We ran r²SCAN+SOC on GaPd2 (space group #12) and found that its formation energy per atom is -0.59 eV atom⁻¹. When GaPd2 (Pnma) is measured, the formation enthalpy is -193 kJ/mol (give or take 0.021, by high-temperature direct synthesis calorimetry). We ran PBEsol on PdCo4Sc5 (space group #123) and found that its formation energy per atom is -0.45 eV atom⁻¹. When Pb2Hg2SSe3 (space group R3m) is calculated with SG4, the formation energy per atom is -0.19 eV atom⁻¹. When PbSi4 (space group #44) is calculated with LDA (remark: doubtful: it includes the strain energy of another functional's geometry), the formation energy per atom is 0.22 eV atom⁻¹. When CoRhRu (space group #156) is calculated with PBEsol, the formation energy per atom is 0.06 eV atom⁻¹. We ran PET-OMAD-S (machine-learned potential) on Mo4Nb2V (space group #160) and found that its formation energy per atom is 0.32 eV atom⁻¹. We ran PBEsol on ZnCaPbS3 (space group #63) and found that its formation energy per atom is -1.11 eV atom⁻¹. We ran r2SCAN on Ir2Mn (space group #63) (remark: not the ground state; doubtful) and found that its formation energy per atom is 0.03 eV atom⁻¹. We ran LDA on Al6Ru5Pt (space group #65) (remark: doubtful: it includes the strain energy of another functional's geometry) and found that its formation energy per atom is -0.77 eV atom⁻¹. We ran RPA@r²SCAN on ZrHfS3Se (space group #8) and found that its formation energy per atom is -1.74 eV atom⁻¹. When Bi4Cu2Mg2Ba3 (space group #164) is calculated with LDA, the formation energy per atom is -0.60 eV atom⁻¹. We ran r²SCAN+D3(BJ) on SnCaK2O4 (space group #10) (remark: doubtful: it includes the strain energy of another functional's geometry) and found that its formation energy per atom is -2.26 eV atom⁻¹.